GLLB-SC predicts that InGa3O6 (space group No. 146) has a calculated direct band gap of 4.326 eV. Measurements on In0.5Ga1.5O3 (alloy, monoclinic beta-Ga2O3 type (dominant), C2/m) find a band gap of 4.55 eV (film).

r²SCAN+D3(BJ) predicts that WZ indium(III) arsenide has a softest optical mode frequency at q = 0 (negative if unstable) of 40.59 cm-1.

r2SCAN gives HgZnSTe (space group No. 156) ((0001) in-plane biaxial strain of +1.5%) a volume of 27.8 A^3/atom.

r2SCAN gives VMoN2 (space group No. 187) a volume of 9.3 A^3/atom.

PBEsol predicts that Fe5CoNi4 (space group No. 10) has a near-Fermi-level density of states (DOS, window half-width ≈ 0.2 eV) of 0.798 states/eV per atom, an electron spin polarization in an energy window around EF of -30.76 % and a maximum atom-resolved spin moment of 2.512 μ_B.

LDA gives InGaSSe (space group No. 160) (+1.5% uniaxial strain parallel to [11-20]) an electron effective mass m* of 0.11 m₀.

PET-OMat-S (machine-learned potential) predicts that In5Sb3Bi2 (space group No. 160) (remark: without LO-TO splitting) has a highest optical phonon frequency at Γ of 161 cm-1.

PET-OMAD-S (machine-learned potential) predicts that Au7Ag3Sn2Bi3 (space group No. 156) has a volume of 22.3 A^3/atom.